Computed values

PBEsol run on L12 Fe3Ni, (111) facet, 8.3-Å-thick slab finished: magnetic moment = 2.16 μB per atom
GFN1-xTB (tight binding) run on ordered Ge0.25Si0.75 (space group R3m) finished: volume = 22.5 Å³ per atom
PBEsol run on Pb2SnS3 (space group P2_1/m), Ag replacing Pb (Ag_Pb) (site 2 of 2), 1 out of 8 (remark: doubtful: it includes the strain energy of another functional's geometry) finished: substitution energy = 1.27 eV
LDA run on CuAlCr4S8 (space group I-4m2), Br replacing S (Br_S) (next to 3 Cr and 1 Cu), 1 out of 16 (remark: doubtful: it includes the strain energy of another functional's geometry) finished: substitution energy = 0.45 eV
HSE06@PBE run on ordered Sn0.25Ge0.25Si0.5O2 (space group C2) finished: theoretical band gap = 5.30 eV
PBE run on InGaAsBi (space group R3m) finished: theoretical gap between filled and empty levels = 0.000 eV, theoretical widest gap near the Fermi level = 0.221 eV
PET-OMat-S (machine-learned potential) run on wurtzite cadmium(II) oxide (space group P6_3mc), neutral Cd interstitial (Cd_i), 36-atom simulation cell, Cd-rich chemical potentials finished: formation energy = 1.75 eV
PBEsol run on ScCu2N2I (space group P-6m2), neutral Cu vacancy, 24-atom cell finished: density of states within about 0.4 eV of the Fermi level = 0.704 states/eV per atom
r2SCAN run on ordered GeS1.75Se0.25 (space group R3m) finished: theoretical widest gap near the Fermi level = 0.216 eV, theoretical gap between filled and empty levels = 0.216 eV
PBE run on FePdSi2 (space group P2_1), (001) facet, 9.3-Å-thick slab (remark: doubtful) finished: mean distance to the nearest neighbour = 2.350 Å, distance between the film's outermost nuclei = 8.118 Å, shortest distance between two atoms = 2.290 Å
PBEsol run on Ge2Si (space group C2/m), neutral Si vacancy (V_Si), biaxial ε_∥ = +0.5% in (001) ({311} in cubic indices), 36 atoms/cell finished: mean outward shift of the defect site's first shell of neighbours = -0.259 Å, largest shift of a host atom = 0.319 Å
MACE-MPA-0 (machine-learned potential) run on TiGe2O6 (space group C2) finished: volume = 16.3 Å³ per atom
PBEsol run on ordered Nb0.5Ta0.5SSe, atomically thin sheet (remark: doubtful) finished: density of states within about 0.4 eV of the Fermi level = 0.641 states/eV per atom
PBEsol run on Hf2Ti4C3N3 (space group P1), neutral Ti on the Hf site (Ti_Hf) (next to 4 C and 2 N), 24-atom supercell, referenced to the pure elements finished: formation energy = -0.01 eV
PBEsol run on GeSi9 (space group I-4), Bi substituting for Ge, 1 in 4 finished: theoretical widest gap near the Fermi level = 0.336 eV, theoretical gap between filled and empty levels = 0.000 eV
AM05 run on ZrRuP (space group P31m) finished: density of states within about 0.4 eV of the Fermi level = 0.536 states/eV per atom
r2SCAN run on α-tungsten disilicide, Re replacing W (Re_W), 1 out of 9 (remark: doubtful: it includes the strain energy of another functional's geometry) finished: substitution energy = 0.14 eV
r²SCAN+D3(BJ) run on zinc blende aluminum antimonide finished: bulk modulus = 58 GPa; vs expt.: bulk modulus = 58.2 GPa
rev-vdW-DF2 run on AuZn (space group P6_3/mmc) finished: density of states within about 0.2 eV of the Fermi level = 0.250 states/eV per atom, mean Fermi velocity = 10.74 10⁵ m/s
PET-OMat-S+D3(BJ) (machine-learned potential) run on ordered In0.25Ga0.25Al0.5N (space group Pm), neutral Al on the In site (Al_In), 32-atom supercell, referenced to the pure elements finished: formation energy = -3.25 eV
PET-OMat-S (machine-learned potential) run on CoNiAl2 (space group P2_1) finished: volume = 12.2 Å³ per atom
HSE06@PBE run on quartz-type germanium oxide, (0001) facet, 9.4-Å-thick slab finished: theoretical band gap = 4.90 eV; vs expt.: bulk GeO2 (hexagonal, quartz type, P3121): band gap = 6.6 eV
PBEsol run on ordered MgSe0.25Te0.75 (space group P-4m2), Cl replacing Se (Cl_Se), 1 out of 4 (remark: doubtful) finished: net spin moment of the cell = 0.126 μB, largest spin moment on one atom = 0.003 μB
PBE run on Fe3CoPt5Ni3 (space group P2/m), Al replacing Fe (Al_Fe) (next to 2 Co, 4 Ni and 6 Pt), with 16.7% aluminum finished: density of states within about 0.4 eV of the Fermi level = 0.815 states/eV per atom, spin polarisation near the Fermi level = -40.98 %, net spin moment of the cell = 26.36 μB, largest spin moment on one atom = 3.175 μB